Computed values

Calculations on BrCrS [Pmmn, orthorhombic] with r2SCAN (remark: the magnetic order is undecided) yield a net magnetization of 1.0 Bohr magnetons per atom. In experiments on it, the saturation moment per atom is 0.9167 μB (orthorhombic layered van der Waals, single crystal, in a saturating field, magnetization).
Calculations on Cu4Ge2Zr3 [P-62m, hexagonal] with r2SCAN yield a net magnetization of 0.0 Bohr magnetons per atom.
With r2SCAN+rVV10, we obtain for BiNaSe2 [I41/amd, tetragonal] a net magnetization of 0.0 Bohr magnetons per atom.
With r2SCAN, we obtain for CuSe [F-43m, cubic] a net magnetization of 0.0 Bohr magnetons per atom.
Calculations on As4In2Mg3 [P-43m, cubic] with rev-vdW-DF2 yield a net magnetization of 0.0 Bohr magnetons per atom.
Calculations on Ge2N3Na [Cmc21, orthorhombic] with HSE06 yield a net magnetization of 0.0 Bohr magnetons per atom.
With r2SCAN, we obtain for Cl2MgO4 [P-1, triclinic] a net magnetization of 0.0 Bohr magnetons per atom.
With r2SCAN+rVV10, we obtain for Br6In2Zr [Fm-3m, cubic] a net magnetization of 0.0 Bohr magnetons per atom.
Calculations on Au2Lu [I4/mmm, tetragonal] with r2SCAN yield a net magnetization of 0.0 Bohr magnetons per atom.
Calculations on ordered Hg0.3Zn0.7Cl2 [C2, monoclinic] with r2SCAN+rVV10 yield a net magnetization of 0.0 Bohr magnetons per atom.
With r2SCAN, we obtain for La2Ni3Ru3B4 [P6/mmm] a net magnetization of 0.0 Bohr magnetons per atom.
Calculations on Cl6Cs2InK [C2/m, monoclinic] with r2SCAN yield a net magnetization of 0.0 Bohr magnetons per atom.
Calculations on I2Rb [P-1, triclinic] with r2SCAN yield a net magnetization of 0.0 Bohr magnetons per atom.
Calculations on HoKO6Ti2 [Cmmm, orthorhombic] with r2SCAN (remark: 4f moments left out) yield a net magnetization of 0.0 Bohr magnetons per atom.
Calculations on BaCeO3 [Pnma, orthorhombic] with r2SCAN yield a net magnetization of 0.0 Bohr magnetons per atom.
Calculations on TaTe4W [Pmn21, orthorhombic] with rev-vdW-DF2 yield a net magnetization of 0.0 Bohr magnetons per atom.
Calculations on F3NaPb [R3c, rhombohedral] with PBEsol yield a net magnetization of 0.0 Bohr magnetons per atom.
Calculations on ZnSb2O6 [P42/mnm] with HSE06 yield a net magnetization of 0.0 Bohr magnetons per atom.
With r2SCAN, we obtain for Mo2O5 [Cmmm] a net magnetization of 0.0 Bohr magnetons per atom.
With PBEsol, we obtain for K2LiS [P4/nmm, tetragonal] a net magnetization of 0.0 Bohr magnetons per atom.
Calculations on Ni2Te2Ti [R-3m, rhombohedral] with r2SCAN+rVV10 yield a net magnetization of 0.0 Bohr magnetons per atom.
Calculations on GeInS [R-3m, rhombohedral] with r2SCAN+rVV10 yield a net magnetization of 0.0 Bohr magnetons per atom.
Calculations on CaMg2GaN3 [Imm2] with r2SCAN yield a net magnetization of 0.0 Bohr magnetons per atom.
With r2SCAN, we obtain for O6Pr2RhSc [Pmc21, orthorhombic] (remark: 4f moments left out) a net magnetization of 0.0 Bohr magnetons per atom.